Calculated properties

- SrSi2 [Pnma]: HSE06@PBE calculated smallest direct gap 1.309 eV [expt.: SrSi2 (P4132): smallest direct gap = 0.04 eV (polycrystal, interband onset in infrared optical conductivity)]